compound; symmetry; system; functional; remark; result; experiment
monoclinic InGeSn4Te6; C2/m, no. 12; -; r2SCAN; -; atomic volume 31.0 Å³ per atom; -
cubic PtSTe; F-43m, no. 216; -; vdW-DF-C09; -; calculated lowest direct band-gap energy E_dir 0.824 eV; -
monoclinic BiPS2I2; Pm, no. 6; -; r2SCAN0; -; calculated lowest direct band-gap energy E_dir 2.456 eV; -
MgHgSnPbP4; I-4; -; HSE06; -; atomic volume 25.8 Å³ per atom; -
double perovskite Ba2ScNbO6; Fm-3m; -; r2SCAN; -; "a 8.245 Å; density ρ 6.027 g/cm^3; mean nearest-neighbour distance 2.195 Å; distance from scandium to the closest atom in its first coordination shell 2.122 Å; longest center-to-vertex distance in the Sc coordination polyhedron 2.122 Å"; a = 8.234 Å (X-ray powder diffraction)
monoclinic PbZnNa2SeS3; Cm, no. 8; -; MS-B86bl; doubtful: it includes the strain energy of another functional's geometry; formation energy per atom -0.62 eV per atom; -
trigonal HfMo2O8 (hafnium molybdate); P-3m1, no. 164; (0001) in-plane biaxial strain of -2.4%; vdW-DF2; -; "E(ε) − E(0) 7.518 meV per atom; ⟨σ_∥⟩ (tension positive) -2.913 GPa"; -
tetragonal intermetallic HfNbInAl; P4mm, no. 99; -; PET-OMat-S (machine-learned potential); -; atomic volume 19.2 Å³ per atom; -